First-principles data

According to PBEsol, Cu2Ag in P63/mmc has an electron-phonon resistivity at 300 K of 2.6 micro-ohm cm.
According to r2SCAN, CuIr2Y2 in Immm (using the Y2Ir2Ag cell parameters) has an electron-phonon resistivity at 300 K of 35.6 micro-ohm cm.
At the PBEsol level, Ga5CoHf in P4/mmm shows an electron-phonon resistivity at 300 K of 15.7 micro-ohm cm.
At the r2SCAN level, PdLiP in F-43m shows an electron-phonon resistivity at 300 K of 16.4 micro-ohm cm.
According to PBEsol, Al2Zn2La in I4/mmm has an electron-phonon resistivity at 300 K of 14.0 micro-ohm cm.
According to r2SCAN, CuTiHf in P4/mmm has an electron-phonon resistivity at 300 K of 44.5 micro-ohm cm.
According to PBEsol, orthorhombic OsB2 (-2% biaxial strain parallel to (001)) has an electron-phonon resistivity at 300 K of 19.6 micro-ohm cm. In the lab, unstrained OsB2 (orthorhombic, Pmmn) shows a resistivity of 36 μΩ cm (ceramic, 300 K, four-probe ac resistivity).
According to PBEsol, CaBaSi4 in P-3m1 has an electron-phonon resistivity at 300 K of 23.9 micro-ohm cm.
At the PBEsol level, ZrY3 in Pm-3m shows an electron-phonon resistivity at 300 K of 45.0 micro-ohm cm.
At the PBEsol level, TaVMoRh in F-43m shows an electron-phonon resistivity at 300 K of 47.9 micro-ohm cm.
According to r2SCAN, Ni2CoSi6 in P-3m1 has an electron-phonon resistivity at 300 K of 6.5 micro-ohm cm.
According to r2SCAN, Cu4Pt in C2/m has an electron-phonon resistivity at 300 K of 3.0 micro-ohm cm.
According to PBEsol, Zr3CN2 in Cm has an electron-phonon resistivity at 300 K of 79.7 micro-ohm cm.
At the r2SCAN level, IrLi2Sb in F-43m shows an electron-phonon resistivity at 300 K of 18.2 micro-ohm cm.
According to r2SCAN, Zn2NbZr3 in P4/mmm has an electron-phonon resistivity at 300 K of 56.0 micro-ohm cm.
According to PBEsol, cubic Zr2C in Fd-3m has an electron-phonon resistivity at 300 K of 16.1 micro-ohm cm.
According to r2SCAN, Ti2Si in I4/mcm has an electron-phonon resistivity at 300 K of 26.3 micro-ohm cm.
According to r2SCAN, Zr2NbSi2 in P4/mbm has an electron-phonon resistivity at 300 K of 14.4 micro-ohm cm.
According to PBEsol, NaLaYAg in P4mm has an electron-phonon resistivity at 300 K of 122.0 micro-ohm cm.
At the PBEsol level, NbTaMo4 in Cmm2 shows an electron-phonon resistivity at 300 K of 5.7 micro-ohm cm.
At the PBEsol level, HfTiAl6 in P4/mmm shows an electron-phonon resistivity at 300 K of 10.1 micro-ohm cm.
At the r2SCAN level, VZrHf2N2 in Pm shows an electron-phonon resistivity at 300 K of 45.3 micro-ohm cm.
According to PBEsol, Zn7Rh in Fm-3m has an electron-phonon resistivity at 300 K of 13.4 micro-ohm cm.
According to PBEsol, Cd4Li5 in P-3m1 (using the Li5In4 cell parameters) has an electron-phonon resistivity at 300 K of 13.8 micro-ohm cm.
At the r2SCAN level, AlNi2Ca in R-3m shows an electron-phonon resistivity at 300 K of 12.0 micro-ohm cm.
According to r2SCAN, SnLaMg in P4/nmm has an electron-phonon resistivity at 300 K of 89.6 micro-ohm cm.
According to PBEsol, In2AgNiPd in P3m1 has an electron-phonon resistivity at 300 K of 10.4 micro-ohm cm.
According to PBEsol, InTi2C MAX phase (+2.4% biaxial strain parallel to (10-10)) has an electron-phonon resistivity at 300 K of 13.3 micro-ohm cm. When unstrained InTi2C (P63/mmc) is measured, the resistivity is 20 μΩ cm (polycrystal, 295 K).
At the PBEsol level, BaRhIrAl2 in I-4m2 (on the lattice of BaRhIrSn2) shows an electron-phonon resistivity at 300 K of 48.0 micro-ohm cm.
According to r2SCAN, VWCu2 in Cmmm has an electron-phonon resistivity at 300 K of 26.2 micro-ohm cm.
According to r2SCAN, CuAu2Pt in Cmmm has an electron-phonon resistivity at 300 K of 3.5 micro-ohm cm.
At the r2SCAN level, V4AuAlC2 in P-6m2 shows an electron-phonon resistivity at 300 K of 26.4 micro-ohm cm.